DFT results

## 3C-SiC (space group F-43m)
r2SCAN meta-GGA results
remark: of the electrons alone, at long wavelengths
refractive index: 2.55
birefringence: 0.000
observed: refractive index = 2.65 (cubic, at 589 nm); SiC (phase not stated): size of the birefringence = 0.043 (single crystal, at 589 nm)

## rock-salt ThS
PET-MAD (a learned potential that was trained on r2SCAN), at its own relaxed structure and not DFT's results
average volume per atom: 23.9 Å^3/atom
observed: volume = 22.80 Å³/atom (diffraction)

## NaV2O5 (space group Pmmn, No. 59)
GGA-PBEsol results
remark: of the electrons alone, at long wavelengths
refractive index: 2.82
birefringence: 1.33

## half-Heusler ZrNiSn (space group F-43m)
HSEsol results
elastic constant C33: 277 GPa
elastic constant C44: 80.1 GPa
elastic constant C66: 80.1 GPa

## Ag7PbP3S12 (space group P21/c, No. 14)
vdW-DF2 results
remark: it relaxed far from the starting structure
lattice parameter along the a axis: 11.388 Å
b lattice parameter: 10.343 Å
lattice constant c: 22.326 Å
angle between the a and c axes: 119.56 °

## Pb (space group Fm-3m, No. 225)
DFT-LDA results
lattice parameter along the a axis: 4.882 Å
observed: a = 4.949 Å (293 K)

## ilmenite NiTiO3
MS2 results
remark: in its own antiferromagnetic order
net spin moment: 0.00 Bohr magnetons per atom
observed: saturation moment per atom = 0.446 μB (in a saturating field, 1.5 K, pulsed-field magnetisation)

## AlB2-type UB2
DFT-LDA results
spin magnetic moment of U: 0.00 μB

## ScAlO3 perovskite
BLYP results
lattice parameter along the a axis: 5.283 Å
b lattice parameter: 7.381 Å
lattice constant c: 5.003 Å
observed: a = 5.231, b = 7.2, c = 4.936 Å (293 K, diffraction, on the paper's own axes)

## Fe2MnGa (space group Fm-3m, No. 225)
PET-OMATPES (a learned potential that was trained on r2SCAN), at its own relaxed structure and not DFT's results
remark: in space group I4/mmm
average volume per atom: 12.9 Å^3/atom

## anosovite-type Ta3N5
HSE06+D3 results
enthalpy of formation: -1.14 eV atom⁻¹
observed: formation enthalpy = -849.8 kJ/mol (powder, high-temperature oxide melt drop solution calorimetry)

## ThOSe (space group P4/nmm)
vdW-DF2 results
average volume per atom: 20.8 Å^3/atom
observed: volume = 19.10 Å³/atom (diffraction)

## Li2MoO3(TeO3) (space group P21/c)
r2SCAN+rVV10 results
enthalpy of formation: -1.97 eV atom⁻¹

## vulcanite CuTe (space group Pmmn, No. 59)
r2SCAN+rVV10 results
cohesive energy: 3.39 eV atom⁻¹
observed: cohesive energy = 578 kJ/mol (heats of formation)

## C15 LuRh2
AM05 results
enthalpy of formation: -0.71 eV atom⁻¹

## Ge-I
vdW-DF2 results
bulk modulus B_0: 42 GPa
observed: bulk modulus = 77.2 GPa (diamond, 298 K)

## cubic KCoF3
DFT-LDA results
spin magnetic moment of Co: 2.37 μB
observed: ordered moment = 3.3 μB (perovskite, for Co)

## CsCl-type CsI (space group Pm-3m)
r2SCAN+rVV10 results
total (electronic + ionic) dielectric constant: 6.3
observed: static permittivity = 6.31 (298 K, at 1.6 kHz)

## FeI2 (space group P-3m1)
HSEsol results
calculated energy band gap: 2.84 eV

## HoAu3 (space group Pmmn, No. 59)
PBE+D3 results
enthalpy of formation: -0.74 eV atom⁻¹

## AuSe (space group C2/m)
r2SCAN+rVV10, corrected for spin-orbit coupling results
enthalpy of formation: -0.08 eV atom⁻¹
observed: formation enthalpy = -7.95 kJ/mol (powder, 298.15 K, Knudsen effusion vapour pressure)

## Co2Al5 (space group P63/mmc, No. 194)
optB88-vdW results
lattice parameter along the a axis: 7.671 Å
lattice constant c: 7.574 Å
observed: a = 7.68, c = 7.61 Å (D8_11 type)

## TmNi2B2C (space group I4/mmm, No. 139)
PBE+D3 results
enthalpy of formation: -0.55 eV atom⁻¹

## RbTiO(PO4) (space group Pna21)
RPBE results
lattice parameter along the a axis: 13.320 Å
b lattice parameter: 6.687 Å
lattice constant c: 10.777 Å
observed: a = 12.963, b = 6.503, c = 10.562 Å (293 K, diffraction, on the paper's own axes)

## double perovskite Ca3WO6
vdW-DF-cx results
enthalpy of formation: -2.97 eV atom⁻¹
observed: formation enthalpy = -2930 kJ/mol, or -3.04 eV/atom (298 K, thermochemical tables)

## CdCl2-type CoCl2
r2SCANh results
lattice parameter along the a axis: 3.560 Å
lattice constant c: 17.953 Å
observed: a = 3.544 Å (CdCl2 type)

## orthoferrite YFeO3
PBEsol+U, on the crystal relaxed again in that, with a U of 3.5 eV on Fe results
remark: the highest polar mode's
long-wavelength transverse optical (TO) phonon frequency: 538 cm⁻¹

## zircon-type YCrO4
B3LYP results
elastic constant C33: 310 GPa
elastic constant C44: 51.6 GPa
elastic constant C66: 19.0 GPa

## Rh (space group Fm-3m, No. 225)
rVV10 results
compressional wave velocity v_p: 6.05 km/s
shear sound velocity: 3.47 km/s
Debye temp.: 469 K
observed: longitudinal speed of sound = 6190 m/s, or 6.19 km/s (fcc, 293 K), transverse speed of sound = 3470 m/s, Debye temperature = 480 K (0 K)

## CdP4 (space group P21/c, No. 14)
HSE06+D3 results
calculated energy band gap: 0.80 eV
observed: band gap = 0.91 eV

## Fe2(SeO3)3 (space group P63/m, No. 176)
RPBE results
average volume per atom: 16.6 Å^3/atom
observed: volume = 14.04 Å³/atom (293 K, diffraction)

## tetragonal SrC2 (space group I4/mmm, No. 139)
BEEF-vdW results
enthalpy of formation: -0.14 eV atom⁻¹
observed: formation enthalpy = -84 kJ/mol, or -0.29 eV/atom (tetragonal)